DFT results

Ag5HgSbO6 (P-31c), -1.2% biaxial strain in the (11-20) plane; GGA-PBE; atomic volume: 14.9 A^3/atom
rutile SnO2 (P42/mnm), +1% uniaxial strain along [001]; SevenNet-l3i5+D3(BJ) (machine-learned potential); atomic volume: 12.4 A^3/atom; vs expt.: unstrained SnO2 (P42/mnm): volume 11.97 Å³/atom (diffraction)